When AsBO3Sr3 [P6_3/mmc, #194] is calculated with PBE, the calculated energy gap is 1.9 eV.
We ran SevenNet-0 (machine-learned potential) on HfN2Ru [P-6m2, #187] and found that its lowest Γ-point phonon frequency excluding acoustic modes (imaginary reported as negative) is -370.3 1/cm.
We ran PBE on Hg2SeTe [P-4m2, #115] (lattice fixed to that of Cd2SeTe) (remark: without LO-TO splitting) and found that its top zone-centre optical mode is 142 1/cm.
When SnGe [R3m] (+1% biaxial strain in the (0001) plane) is calculated with PBEsol, the average volume per atom is 29 Å³/atom.
We ran MACE-MPA-0 (machine-learned potential) on CaCu2O4 [I41/a] (-1.5% biaxial strain in the (001) plane) and found that its total energy per atom referenced to zero strain is 3.121 meV per atom and its half-trace of the in-plane stress tensor (compression negative) is -3.007 GPa.
When B3NP2 [Imm2] (+1% biaxial strain in the (100) plane) is calculated with PET-OMAD-S (machine-learned potential), the total energy per atom referenced to zero strain is 3.119 meV per atom and the half-trace of the in-plane stress tensor (compression negative) is 5.212 GPa.
When a free-standing 2D crystal of S2W (biaxial strain ε∥ = +0.75%) is calculated with PET-MAD-S 1.6 (machine-learned potential), the total energy per atom referenced to zero strain is 2.094 meV per atom and the avg. in-plane σ2D (tension > 0) is 1.505 N/m.
We ran r2SCAN+rVV10 on IrTe2 [P-3m1, #164] (remark: doubtful: it includes the strain energy of another functional's geometry) and found that its ΔEf is -0.3 eV atom⁻¹.
We ran PBEsol on H6LiSrTi [F-43m, #216] (uniaxial strain ε = -3% along [111]) and found that its magnetic moment is 0.1 Bohr magnetons per atom.
We ran PET-OMat-S (machine-learned potential) on PtIr3Si4 [P4mm] and found that its lowest Γ-point phonon frequency excluding acoustic modes (imaginary reported as negative) is 59.50 1/cm.
When HfTiNbN3 [P-3m1] (+3% uniaxial strain along [0001], other dimensions held) is calculated with PBEsol, the average DOS within approximately ±0.4 eV of the Fermi level is 0.408 states/eV per atom, the total energy per atom referenced to zero strain is 12.72 meV per atom and the axial stress under uniaxial loading (tensile positive) is 12.86 GPa.
When 14H-CSi [P3m1, #156] ((10-10) biaxial strain, ε∥ = +1.5%, ε⊥ = 0) is calculated with GFN1-xTB (tight binding), the conduction-band effective mass is 0.65 m0. As measured, unstrained CSi (phase not stated) has an electron mass of 0.6 m_e.
We ran PET-OMat-S (machine-learned potential) on ilmenite-type ZnSnO3 [R-3] (+1% biaxial strain in the (0001) plane) and found that its total energy per atom referenced to zero strain is 2.243 meV per atom and its half-trace of the in-plane stress tensor (compression negative) is 3.104 GPa.
We ran non-SCC DFTB (tight binding) on SiO2 [Fddd] (+1% biaxial strain in the (001) plane, other dimensions held) and found that its total energy per atom referenced to zero strain is 2.175 meV per atom and its half-trace of the in-plane stress tensor (compression negative) is 2.631 GPa.
We ran LDA on HfSnSe4 [P-3m1] (on the lattice of HfTiSe4) and found that its average DOS within approximately ±0.2 eV of the Fermi level is 0.158 states/eV per atom.
We ran PBEsol on FeNbO4 [Cmmm] (remark: not the ground state) and found that its average volume per atom is 11 Å³/atom. Experiment gives FeNbO4 (P2/c) a volume of 10.82 Å³/atom (diffraction).
When Fe2CoPtNi4 [Pmmm] is calculated with PBEsol, the magnetic moment is 1.3 Bohr magnetons per atom.
When GeNi2Si [Pmc2_1, #26] (under biaxial strain of +2% in the (010) plane) is calculated with MACE-MPA-0 (machine-learned potential), the total energy per atom referenced to zero strain is 6.477 meV per atom and the half-trace of the in-plane stress tensor (compression negative) is 3.904 GPa.
We ran PBE on AlCa2O6Ta [P4/mmm, #123] and found that its Hill-averaged shear modulus GH is 102.9 GPa, its Hill-averaged Young's modulus is 258.5 GPa, its stiffness matrix element C11 is 375.5 GPa, its stiffness matrix element C12 is 88.71 GPa and its stiffness matrix element C13 is 93.75 GPa.
We ran PBE+D4 on I2LaN2Sb [Pmm2, #25] (remark: doubtful: the average over energy may be far from the value at the Fermi level itself, and can even change the other way) and found that its average DOS within approximately ±0.2 eV of the Fermi level is 0.409 states/eV per atom.
When Pb3Si3V10 [P-62m, #189] is calculated with PBEsol, the average volume per atom is 15 Å³/atom.
When KSrI3 [P4/mbm] is calculated with HSE06@PBE, the calculated minimum vertical band gap is 4.324 eV.
When AlO6Sc3 [Cm, #8] is calculated with PBE, the average volume per atom is 12 Å³/atom.
When HgSe6Zn5 [Pm, #6] (under biaxial strain of +1% in the (001) plane) is calculated with SevenNet-l3i5 (machine-learned potential), the total energy per atom referenced to zero strain is 1.480 meV per atom and the half-trace of the in-plane stress tensor (compression negative) is 0.941 GPa.
When Nb3O8Zr [Cmmm, #65] is calculated with PBE, the ΔEf is -2.7 eV atom⁻¹.
When CoFe [P2_1/m, #11] is calculated with optB88-vdW, the average DOS within approximately ±0.2 eV of the Fermi level is 0.967 states/eV per atom, the spin polarisation of the electronic states near the Fermi level is -64.16 % and the highest spin moment of any atom is 2.501 μB. In experiments on CoFe (Pm-3m), the ordered moment is 2.9 μB (for Fe).
We ran r2SCAN on AuLiN2Pb [P-4m2, #115] and found that its average volume per atom is 15 Å³/atom.
We ran HSEsol on HfO6Pb2Ru [P4/mmm, #123] (remark: doubtful) and found that its highest spin moment of any atom is 1.233 μB.
We ran revPBE on a free-standing 2D crystal of O8Re2Zr and found that its E_vac − EF is 5.0 eV.
When CsCl-type MgY (relaxed from the CsCl structure type) is calculated with PET-OMat-S (machine-learned potential), the average volume per atom is 27 Å³/atom. In experiments on it, the volume is 27.37 Å³/atom (diffraction).
When ZrPtS4 [P2/m] (-1% biaxial strain in the (100) plane) is calculated with GW (G0W0 from PBEsol), the calculated energy gap is 1.2 eV.
We ran r2SCAN on O6RuSr2Ta [P4/mmm, #123] (under biaxial strain of -0.8% in the (001) plane) and found that its cell parameter a is 3.972 Å, its unit-cell parameter c is 8.009 Å, its mass density is 7.271 g cm⁻³, its average nearest-neighbor distance ⟨dNN⟩ is 2.111 Å, its minimum first-shell coordination distance d_min of Sr is 2.663 Å and its maximum distance from Sr to its first-shell neighbors is 2.986 Å.